Na2Fe2OS2 (I4/mmm): theory against experiment

Lattice constant c: calculated: r2SCAN 14.03 Å | expt.: 14.073 Å (powder diffraction); 14.077 Å (synchrotron X-ray and neutron powder diffraction)
Lattice constant a: calculated: r2SCAN 4.005 Å | expt.: 4.042 Å (powder diffraction)